DFT results

A substitutional Cl impurity at the S site (site 4 of 4) in Cd₃S₂Te (Cm, No. 8) (1 in 12) was studied in r2SCAN meta-GGA, where its computed widest band gap in the vicinity of the Fermi level equals 1.012 eV and its computed HOMO-LUMO energy gap ΔEHL equals 0.000 eV.
Within DD-RSH-CAM, γ-TeO₂ (P2₁2₁2₁, No. 19) is found to have a computed widest band gap in the vicinity of the Fermi level of 5.140 eV and a computed HOMO-LUMO energy gap ΔEHL of 5.140 eV. As measured, TeO2 (P41212) has a band gap of 3.58 eV (powder, 295 K, diffuse reflectance).
Within HSE06 hybrid DFT, a neutral O vacancy in K₂CrOF₅ (C2/c, No. 15) (36-atom cell) (remark: doubtful) is found to have a computed widest band gap in the vicinity of the Fermi level of 2.391 eV.
A substitutional As impurity at the Ge site (next to 1 Ge and 3 Si) in ordered Si₀.₅Ge₀.₅ (P2₁/m, No. 11) (6.25% As) was studied in HSE06 hybrid DFT, where its computed widest band gap in the vicinity of the Fermi level equals 0.923 eV and its computed HOMO-LUMO energy gap ΔEHL equals 0.000 eV. As measured, Si0.5Ge0.5 (alloy, amorphous) has an optical gap of 1.43 eV (film, hydrogenated a-Si,Ge:H, about 50 at.% Ge, magnetron sputtered, Tauc plot).
A substitutional B impurity at the Si site (site 1 of 6) in PtSi₃P₂ (P1, No. 1) (16.7% B) was studied in HSE06 hybrid DFT, where its computed widest band gap in the vicinity of the Fermi level equals 0.542 eV and its computed HOMO-LUMO energy gap ΔEHL equals 0.000 eV.
Sb substituting for Te in AgCuIn2Se2Te2 (C2) (1 in 8) was studied in HSE06 hybrid DFT (remark: doubtful: a missing or small moment may come from starting with too little spin, or none), where its computed widest band gap in the vicinity of the Fermi level equals 0.461 eV and its computed HOMO-LUMO energy gap ΔEHL equals 0.000 eV.
Within GGA-PBEsol, a substitutional Se impurity at the Cl site in LiH₂OCl (Pmma, No. 51) (1 in 8) is found to have a computed widest band gap in the vicinity of the Fermi level of 3.650 eV and a computed HOMO-LUMO energy gap ΔEHL of 0.397 eV.
Within HSE06 hybrid DFT, a substitutional Bi impurity at the As site (site 2 of 3) in InGa₆As₇ (R3, No. 146) (1 in 14) is found to have a computed widest band gap in the vicinity of the Fermi level of 0.853 eV and a computed HOMO-LUMO energy gap ΔEHL of 0.853 eV.
Within evGW0@r2SCAN, CaYO₂Cl (C2/m, No. 12) is found to have a computed widest band gap in the vicinity of the Fermi level of 6.001 eV and a computed HOMO-LUMO energy gap ΔEHL of 6.001 eV.
A substitutional Hf impurity at the Bi site in SrAgBiSe₃ (P2₁/m, No. 11) (1 in 4) was studied in mBEEF (remark: doubtful: the moment doesn't fit the electron count, so bands are partly filled on this k-mesh), where its computed widest band gap in the vicinity of the Fermi level equals 1.379 eV and its computed HOMO-LUMO energy gap ΔEHL equals 0.000 eV.
Within r2SCANh, AgTeO₃ (P2₁/m, No. 11) is found to have a computed widest band gap in the vicinity of the Fermi level of 2.591 eV and a computed HOMO-LUMO energy gap ΔEHL of 2.591 eV.
A neutral Te vacancy (site 2 of 6) in CdZn₂Te₃ (P3m1, No. 156) (36-atom cell) was studied in GGA-PBEsol, where its computed widest band gap in the vicinity of the Fermi level equals 0.892 eV and its computed HOMO-LUMO energy gap ΔEHL equals 0.892 eV.
A substitutional B impurity at the Ge site (4-fold site) in Ti₄Pt₃NiGe₄ (P-4m2, No. 115) (25% B) was studied in DFT-LDA, where its computed widest band gap in the vicinity of the Fermi level equals 0.609 eV and its computed HOMO-LUMO energy gap ΔEHL equals 0.000 eV.
Cs2Li2ZrSe4 (C222) was studied in HSE06 hybrid DFT, where its computed widest band gap in the vicinity of the Fermi level equals 3.425 eV and its computed HOMO-LUMO energy gap ΔEHL equals 3.425 eV.
Within HSE06 hybrid DFT, a neutral S vacancy in CaSO4 (P6422) (54-atom cell) is found to have a computed widest band gap in the vicinity of the Fermi level of 2.771 eV, a computed HOMO-LUMO energy gap ΔEHL of 2.771 eV, a net magnetic moment of the simulation cell (spin only) of 2 μB and a maximum site-projected spin moment of 0.391 μB.
A neutral Cl vacancy (site 2 of 3) in HMnCl₃ (P-1, No. 2) (30-atom cell) was studied in HISS (remark: not the ground state; doubtful), where its computed widest band gap in the vicinity of the Fermi level equals 2.535 eV.